r²SCAN run on Zn₃Al₂Se₆ [R3, no. 146] finished: band gap pressure coefficient = 100 meV/GPa, calculated dE_g/d ln V = -4.60 eV, calculated direct band gap deformation potential ∂Eg,dir/∂ln V = -4.68 eV, bulk modulus B = 46.0 GPa
r²SCAN run on β-Cu2V2O7 [C2/c] finished: band gap pressure coefficient = -37.2 meV/GPa, calculated dE_g/d ln V = 2.57 eV, calculated direct band gap deformation potential ∂Eg,dir/∂ln V = 2.73 eV, d ln M/d ln V = 0.00, bulk modulus B = 69.2 GPa [lab value: bulk modulus 53.9 GPa (single crystal, single-crystal X-ray diffraction in helium)]
r2SCAN+rVV10 run on C₂H₄O₆P₂Sn₂ [P2₁/c, no. 14] finished: band gap pressure coefficient = -44.8 meV/GPa, calculated dE_g/d ln V = 0.94 eV, calculated direct band gap deformation potential ∂Eg,dir/∂ln V = 1.22 eV, bulk modulus B = 21.0 GPa
r²SCAN run on lithium zinc germanate (Li₂ZnGeO₄) [Pc, no. 7] finished: band gap pressure coefficient = 25.7 meV/GPa, calculated dE_g/d ln V = -2.32 eV, calculated direct band gap deformation potential ∂Eg,dir/∂ln V = -2.32 eV, bulk modulus B = 90.5 GPa
r²SCAN run on Li₅Nb₆O₁₈ [P1, no. 1] finished: band gap pressure coefficient = -4.7 meV/GPa, calculated dE_g/d ln V = 0.49 eV, bulk modulus B = 104 GPa
r2SCAN+U run on La7Mo7O30 [R-3] finished: band gap pressure coefficient = -20.6 meV/GPa, calculated dE_g/d ln V = 2.33 eV, calculated direct band gap deformation potential ∂Eg,dir/∂ln V = 2.33 eV, d ln M/d ln V = 0.06, bulk modulus B = 113 GPa
r²SCAN run on PdRuO₄ [P2₁/c, no. 14] finished: band gap pressure coefficient = 19.3 meV/GPa, calculated dE_g/d ln V = -4.12 eV, calculated direct band gap deformation potential ∂Eg,dir/∂ln V = -4.01 eV, d ln M/d ln V = 1.45, bulk modulus B = 213 GPa
r2SCAN+rVV10 run on C₁₆H₄N₄Cl₄ [P-1, no. 2] finished: band gap pressure coefficient = -64.1 meV/GPa, calculated dE_g/d ln V = 0.80 eV, calculated direct band gap deformation potential ∂Eg,dir/∂ln V = 0.31 eV, bulk modulus B = 12.5 GPa
r²SCAN run on CaBi2F8 [I4/mmm] finished: band gap pressure coefficient = 10.2 meV/GPa, calculated dE_g/d ln V = -0.67 eV, calculated direct band gap deformation potential ∂Eg,dir/∂ln V = -1.69 eV, bulk modulus B = 66.3 GPa
r2SCAN+U run on Mn₂VSbO₆ [P2₁/c, no. 14] finished: band gap pressure coefficient = -4.4 meV/GPa, calculated dE_g/d ln V = 0.82 eV, calculated direct band gap deformation potential ∂Eg,dir/∂ln V = 0.84 eV, d ln M/d ln V = 0.12, bulk modulus B = 186 GPa
r2SCAN+U run on CaMn(SO₄)₂ [C2/m, no. 12] finished: band gap pressure coefficient = -30.6 meV/GPa, calculated dE_g/d ln V = 1.66 eV, calculated direct band gap deformation potential ∂Eg,dir/∂ln V = 1.70 eV, d ln M/d ln V = 0.02, bulk modulus B = 54.2 GPa
r²SCAN run on HfF4 [C2/c] finished: band gap pressure coefficient = 16.4 meV/GPa, calculated dE_g/d ln V = -2.37 eV, calculated direct band gap deformation potential ∂Eg,dir/∂ln V = -2.41 eV, bulk modulus B = 145 GPa
r2SCAN+rVV10 run on C5H7BrO2Pd [P-1] finished: band gap pressure coefficient = -99.4 meV/GPa, calculated dE_g/d ln V = 1.23 eV, calculated direct band gap deformation potential ∂Eg,dir/∂ln V = 0.90 eV, bulk modulus B = 12.4 GPa
r2SCAN+rVV10 run on Ag₂AsPSe₄ [P1, no. 1] finished: band gap pressure coefficient = -94.3 meV/GPa, calculated dE_g/d ln V = 1.81 eV, calculated direct band gap deformation potential ∂Eg,dir/∂ln V = 0.90 eV, bulk modulus B = 19.2 GPa
r2SCAN+rVV10 run on C₈H₁₂MnN₁₀O₂ [Cc, no. 9] finished: band gap pressure coefficient = -118 meV/GPa, calculated dE_g/d ln V = 1.61 eV, calculated direct band gap deformation potential ∂Eg,dir/∂ln V = 1.61 eV, d ln M/d ln V = 0.01, bulk modulus B = 13.6 GPa
r²SCAN run on BaSi4O9 [P321] finished: band gap pressure coefficient = 48.9 meV/GPa, calculated dE_g/d ln V = -5.94 eV, calculated direct band gap deformation potential ∂Eg,dir/∂ln V = -5.94 eV, bulk modulus B = 121 GPa
r²SCAN run on NaYbSiO₄ [Pnma, no. 62] finished: band gap pressure coefficient = 12.6 meV/GPa, calculated dE_g/d ln V = -1.38 eV, calculated direct band gap deformation potential ∂Eg,dir/∂ln V = -1.38 eV, d ln M/d ln V = 0.01, bulk modulus B = 110 GPa
r2SCAN+rVV10 run on C₁₀H₁₅N₅O₄ [P2₁, no. 4] finished: band gap pressure coefficient = -128 meV/GPa, calculated dE_g/d ln V = 2.18 eV, calculated direct band gap deformation potential ∂Eg,dir/∂ln V = 0.64 eV, bulk modulus B = 17.0 GPa
r2SCAN+rVV10 run on Ba₂GeS₄ [Pnma, no. 62] finished: band gap pressure coefficient = -11.1 meV/GPa, calculated dE_g/d ln V = 0.41 eV, calculated direct band gap deformation potential ∂Eg,dir/∂ln V = 0.41 eV, bulk modulus B = 36.8 GPa
r2SCAN+rVV10 run on C6H4BF3N2Se [P-1] finished: band gap pressure coefficient = -102 meV/GPa, calculated dE_g/d ln V = 1.44 eV, calculated direct band gap deformation potential ∂Eg,dir/∂ln V = 1.14 eV, bulk modulus B = 14.1 GPa
r2SCAN+rVV10 run on GaTeSe₂ [P1, no. 1] finished: band gap pressure coefficient = -195 meV/GPa, calculated dE_g/d ln V = 3.43 eV, calculated direct band gap deformation potential ∂Eg,dir/∂ln V = 3.15 eV, bulk modulus B = 17.6 GPa
r2SCAN+rVV10 run on MgInGaTe₄ [I-4, no. 82] finished: band gap pressure coefficient = -87.9 meV/GPa, calculated dE_g/d ln V = 2.65 eV, bulk modulus B = 30.2 GPa
r²SCAN run on La2WO4(TeO3)2 [C2/c] finished: band gap pressure coefficient = -23.9 meV/GPa, calculated dE_g/d ln V = 1.93 eV, calculated direct band gap deformation potential ∂Eg,dir/∂ln V = 1.80 eV, bulk modulus B = 80.8 GPa
r²SCAN run on KCaBe₂(BO₃)₂F [P-31c, no. 163] finished: band gap pressure coefficient = 39.9 meV/GPa, calculated dE_g/d ln V = -4.16 eV, calculated direct band gap deformation potential ∂Eg,dir/∂ln V = -3.47 eV, bulk modulus B = 104 GPa
r²SCAN run on Ho₃CuSnS₇ [P6₃, no. 173] (remark: 4f levels left out) finished: band gap pressure coefficient = 26.3 meV/GPa, calculated dE_g/d ln V = -1.74 eV, calculated direct band gap deformation potential ∂Eg,dir/∂ln V = -1.74 eV, bulk modulus B = 66.1 GPa
r2SCAN+rVV10 run on antifluorite potassium hexachlororhenate [Fm-3m, no. 225] finished: band gap pressure coefficient = -92.5 meV/GPa, calculated dE_g/d ln V = 1.89 eV, calculated direct band gap deformation potential ∂Eg,dir/∂ln V = 1.37 eV, d ln M/d ln V = 0.09, bulk modulus B = 20.5 GPa [lab value: bulk modulus 16.1 GPa]
r²SCAN run on Ca₃InN₃ [P6₃/m, no. 176] finished: band gap pressure coefficient = 27.1 meV/GPa, calculated dE_g/d ln V = -2.17 eV, calculated direct band gap deformation potential ∂Eg,dir/∂ln V = -2.68 eV, bulk modulus B = 80.2 GPa
r2SCAN+rVV10 run on Mg₂Al₂S₅ [P-3m1, no. 164] finished: band gap pressure coefficient = -14.6 meV/GPa, calculated dE_g/d ln V = 0.62 eV, bulk modulus B = 42.4 GPa
r²SCAN run on Ba2Zn3F10 [C2/m] finished: band gap pressure coefficient = 49.6 meV/GPa, calculated dE_g/d ln V = -3.74 eV, calculated direct band gap deformation potential ∂Eg,dir/∂ln V = -3.77 eV, bulk modulus B = 75.5 GPa
r²SCAN run on Sr₂SmCu₂NbO₈ [I4/mcm, no. 140] (remark: 4f levels left out; 4f moments left out) finished: band gap pressure coefficient = 4.1 meV/GPa, calculated dE_g/d ln V = -0.58 eV, calculated direct band gap deformation potential ∂Eg,dir/∂ln V = 0.17 eV, d ln M/d ln V = 0.29, bulk modulus B = 141 GPa
r²SCAN run on NaScP₂S₆ [Fdd2, no. 43] finished: band gap pressure coefficient = -72.2 meV/GPa, calculated dE_g/d ln V = 1.04 eV, calculated direct band gap deformation potential ∂Eg,dir/∂ln V = 0.16 eV, bulk modulus B = 14.3 GPa
r²SCAN run on ilmenite sodium bismuthate [R-3, no. 148] finished: band gap pressure coefficient = 34.9 meV/GPa, calculated dE_g/d ln V = -2.10 eV, calculated direct band gap deformation potential ∂Eg,dir/∂ln V = -2.50 eV, bulk modulus B = 60.1 GPa